Benchmark for BaYFe2O5 (P4/mmm)

Néel temperature. Experiment gives 425 K. Calculations give 570 K with r²SCAN.

Lattice constant a. Measurements give 3.925 Å (diffraction). Calculations give 3.849 Å with GGA-PBEsol.

Volume. In the lab it is 12.94 Å³/atom (diffraction) and 12.95 Å³/atom (diffraction). Calculations give 12.82 Å³/atom with r²SCAN+U, 12.87 Å³/atom with GGA-PBE, 13.49 Å³/atom with SevenNet-0 (machine-learned potential) and 11.96 Å³/atom with GGA-PBEsol.